Computed values

Calculations on ordered Ge1.5Si1.5N4 (R3) (+4.5% shear strain between [0001] and [11-20]) with DFT (PBEsol) yield a mean nearest-neighbour distance of 1.765 Å, a shortest Si–X distance (X in the first shell) of 1.726 Å and a first-shell Si bond distance (max.) of 1.790 Å.

In experiments on KNO3 (Pnma), the refractive index is 1.335 (at 589 nm, lower of two listed indices). In experiments on KNO3 (orthorhombic nitre, Pnma), the size of the birefringence is 0.17 (at 589 nm). With PBE+D3(BJ), we obtain for γ-KNO3 an average electronic part of the relative permittivity of 2.133, a static refractive index n(0) averaged over directions of 1.460 and a linear birefringence (e-ray index minus o-ray index) of -0.201.

In experiments on unstrained GaAs (F-43m), the volume is 22.59 Å³/atom (diffraction). Calculations on wurtzite GaAs (+1.2% biaxial strain in the (0001) plane) with GFN1-xTB (tight binding) yield a V/N of 24.5 A^3/atom.

With PET-OMat-S (machine-learned potential), we obtain for Ti2TaNi2Al11 (P4mm) (+1% biaxial strain in the (100) plane) a V/N of 15.2 A^3/atom.

Calculations on LiC (Immm) (-1.2% biaxial strain in the (001) plane) with DFT (PBEsol) yield a first-shell C bond distance (max.) of 1.257 Å and a strain component in the direction normal to (001) of 0.443 %.

With DFT (PBEsol), we obtain for WCdMg2Te6 (Pmmn) an E_f of -0.08 eV per atom.

Calculations on Si2GeSn (P3m1) with WC yield a lowest q = 0 optical phonon frequency ν_opt (minus sign if imaginary) of 58.93 cm-1.

Calculations on Al4AsN3 (Cm) with DFT (LDA) yield an E_f of -1.20 eV per atom.

With DFT (LDA), we obtain for Fe2AsBr (P-6m2) (spins ferromagnetic) a density of states within about 0.4 eV of the Fermi energy of 1.051 states/eV per atom, a spin polarisation of the electronic states near the Fermi level of -53.17 % and a maximum spin magnetic moment on a single atom of 1.738 μ_B.

With MS2, we obtain for a sheet of Bi2Te3 (+1% biaxial strain in its plane) a conduction band minimum below the vacuum level of 4.56 eV.

With DFT (PBE), we obtain for ZnNiBa (Pnma) an E_f of -0.09 eV per atom.

With PET-OMAD-S (machine-learned potential), we obtain for Cr3O (P-31c) a V/N of 9.9 A^3/atom.

Calculations on MnFe2Co (P2/m) (+2% biaxial strain in the (001) plane) with DFT (PBE) yield a calculated bandgap of 0.00 eV.

With DFT (PBEsol), we obtain for PtMn4Fe5 (P4/mmm) a mass density of 10.32 g cm⁻³, a mean nearest-neighbour distance of 2.420 Å, a unit-cell edge length a of 2.756 Å, a unit cell dimension c of 14.70 Å and a mean radius of the first coordination shell around the manganese site of 2.485 Å.

Calculations on Al4Zr2C5 (R-3m) (-0.75% biaxial strain in the (0001) plane) with DFT (r2SCAN) yield a density of states within about 0.4 eV of the Fermi energy of 0.153 states/eV per atom, a strain-induced change in total energy of 2.043 meV atom⁻¹ and an average in-plane stress (tensile positive) of -3.725 GPa.

Calculations on ordered In0.5Ga0.5S (P6_3mc) (on the lattice of InGaSe2) with SevenNet-l3i5+D3(BJ) (machine-learned potential) (remark: without LO-TO splitting) yield a maximum zone-center phonon frequency (no LO-TO splitting) of 284 cm-1.